First-principles data

GGA-PBE predicts that hexagonal TaTi₂N₃ (P6̄m2) has a magnetic moment per atom of 0.20 μB/atom.
TPSS gives monoclinic Pd₂Ni₂GeSi₃ (Pm) (biaxially strained by +1.5% in the (010) plane, cell otherwise fixed) a computed electronic band gap of 0.00 eV.
HSE06@PBE predicts that rhombohedral GaBP₂ (R3m) (under uniaxial strain of +1% in the [0001] direction) has a computed electronic band gap of 1.02 eV.
GGA-PBEsol gives orthorhombic NbTaSi₂ (Pmm2) (under uniaxial strain of -1% in the [001] direction) an electronic density of states near the Fermi level (within about 0.2 eV) of 0.380 states/eV per atom, an average Fermi velocity of 6.933 10⁵ m/s, a strain energy of 0.817 meV/atom and a uniaxial stress (tension positive) of -1.683 GPa.
SevenNet-0+D3(BJ) (machine-learned potential) predicts that Cs4BiTaF12 (P-3m1) (-2% uniaxial strain along [1-100]) has a strain energy of 0.496 meV/atom and a uniaxial stress (tension positive) of -0.362 GPa.
HSE06@PBE predicts that an atomically thin sheet of ZrS₂ (with the lattice vectors of SnS₂) has an ionization potential of 7.04 eV.
HSE gives cubic NaNbO₃ (Pm3̄m) a computed electronic band gap of 2.99 eV. In experiments on NaNbO3 (Pm-3m), the optical gap is 3.29 eV (cubic, powder, polymerised gel synthesis, UV-visible absorption).
GGA-PBE gives GaN (-2% biaxial strain parallel to (0001)) (remark: without LO-TO splitting) a highest optical phonon frequency at Γ of 674 cm-1. Measurements on unstrained GaN (P63mc) find a highest zone-centre phonon of 692 cm⁻¹ (300 K, inelastic x-ray scattering).
MACE-MPA-0 (machine-learned potential) predicts that B2 CoAl (under uniaxial strain of +2% in the [111] direction) has a strain energy of 4.519 meV/atom and a uniaxial stress (tension positive) of 6.083 GPa.
RPBE gives hexagonal LaCeRu₂Sn₂ (P6̄m2) a computed electronic band gap of 0.00 eV.
GGA-PBE predicts that rock-salt LaAs (Fm-3m) has an enthalpy of formation of -1.57 eV/atom. When it is measured, the formation enthalpy is -73 kcal/mol (NaCl structure).
GGA-PBE predicts that BeSO4 (I-4) (at 8 GPa) has an ε(0) of 4.5.
MACE-MPA-0 (machine-learned potential) gives LiInS2 (P3m1) (remark: without LO-TO splitting) a highest optical phonon frequency at Γ of 384 cm-1. Experimentally, LiInS2 (Pna21) has a highest zone-centre phonon of 400 cm⁻¹ (at room temperature, by infrared reflectivity, on a single crystal).
PET-OMAD-S (machine-learned potential) gives rock-salt HfN (Fm-3m) a V/N of 11.4 Å³ per atom. When it is measured, the volume is 11.53 Å³/atom (diffraction).
GLLB-SC gives 2H-CuScO₂ (-1% biaxial strain parallel to (0001)) (remark: doubtful) a directional harmonic mean hole mass ⟨1/m_h*⟩⁻¹ of 5.204 mₑ.
GGA-PBEsol predicts that hexagonal GaP has a computed electronic band gap of 1.20 eV. As measured, GaP (P63mc) has a band gap of 2.19 eV (nanostructure, film, 10 K, photoluminescence excitation).
GFN1-xTB (tight binding) gives rhombohedral Bi₂Te₂Se (R3m) (under uniaxial strain of +0.8% in the [11̄00] direction) a V/N of 28.9 Å³ per atom.
GGA-PBE predicts that tetragonal MnAu₂ (I4/mmm) (5 GPa) has a Drude ħω_p (c-axis component) of 6.244 eV, a ρ × λ (directional average) of 11.69 10⁻¹⁶ Ω m², an in-plane ρλ product of 11.04 10⁻¹⁶ Ω m² and a ρ_0 × λ (∥ c) of 13.24 10⁻¹⁶ Ω m².
GGA-PBE predicts that zinc-blende SiGe (F4̄3m) has a computed electronic band gap of 0.58 eV. Experiment gives Si0.5Ge0.5 (alloy, amorphous) an optical gap of 1.43 eV (film, hydrogenated a-Si,Ge:H, about 50 at.% Ge, magnetron sputtered, Tauc plot).
PET-OMAD-S+D3(BJ) (machine-learned potential) predicts that YSc5GaN7 (Cm) (+0.8% biaxial strain in the (001) plane) has a strain energy of 1.867 meV/atom and an average in-plane stress (σ_xx + σ_yy)/2 (tensile > 0) of 3.323 GPa.
GGA-PBEsol predicts that cubic Sc₃GaN (Pm3̄m) has a V/N of 16.3 Å³ per atom.
SevenNet-0 (machine-learned potential) gives trigonal CoNiSn (P3m1) an enthalpy of formation of -0.06 eV/atom.
PET-MAD-S 1.6 (machine-learned potential) predicts that trigonal In₃Ga₂AlAs₆ (P3m1) has an enthalpy of formation of -0.40 eV/atom.
GGA-PBEsol predicts that orthorhombic Ga₃AlN₄ (Amm2) has a directional harmonic mean hole mass ⟨1/m_h*⟩⁻¹ of 0.435 mₑ.
PBE+D3(BJ) gives cristobalite-type BAsO4 (I-4) (+3% biaxial strain in the (001) plane) a strain energy of 4.174 meV/atom and an average in-plane stress (σ_xx + σ_yy)/2 (tensile > 0) of 1.887 GPa.
GFN1-xTB (tight binding) gives trigonal GeSi₃ (P3m1) (under uniaxial strain of +1.6% in the [0001] direction) (remark: without LO-TO splitting) a highest optical phonon frequency at Γ of 440 cm-1. Experiment gives Si0.75Ge0.25 (diamond-type random alloy, Fd-3m) a highest zone-centre phonon of 502 cm⁻¹ (film, 300 K, Raman scattering).
GGA-PBE gives Hf2TiO6 (P-3m1) a conduction-band effective mass of 1.97 mₑ.
GGA-PBEsol gives rhombohedral Zr₄NbN₅ (R3̄m) a V/N of 11.5 Å³ per atom.
GGA-PBEsol predicts that SnSi2O6 (C2) (+1.2% biaxial strain in the (100) plane) (remark: doubtful) has a directional harmonic mean hole mass ⟨1/m_h*⟩⁻¹ of 3.247 mₑ.
MACE-MPA-0 (machine-learned potential) gives AlTaSe4 (P-6m2) (remark: doubtful: it includes the strain energy of another functional's geometry) an enthalpy of formation of -0.56 eV/atom.
GGA-PBEsol predicts that CdTe (+4.5% [110]/[001] shear strain) has a strain energy of 4.263 meV/atom and a shear stress component of 0.891 GPa.
DFT-LDA predicts that a sheet of WTe2 (+0.75% biaxial strain in its plane) has an ionization potential of 4.83 eV.